Calculated properties

chalcopyrite silver aluminum telluride
functional: CHGNet 0.3.0 (machine-learned potential)
atomic volume: 31 Å³ per atom
observed: volume = 29.31 Å³/atom (diffraction)

B1 potassium fluoride, 7.5 GPa
functional: PBEsol
atomic volume: 16 Å³ per atom
observed: KF (Fm-3m) at ambient pressure: volume = 19.11 Å³/atom (diffraction)

δ-MgB2H8, biaxially strained by +1% in the (100) plane
functional: PBEsol
hole conductivity effective mass (directional harmonic mean): 1.969 m_0
total energy per atom referenced to zero strain: 0.163 meV per atom
mean in-plane stress σ∥ (positive = tensile): 0.349 GPa

ZrSiC2 in #156, P3m1-type order, 25% pairs of dissimilar atoms
functional: WC
remark: doubtful: it includes the strain energy of another functional's geometry
energy relative to the ordered P63mc structure: -62.40 meV per atom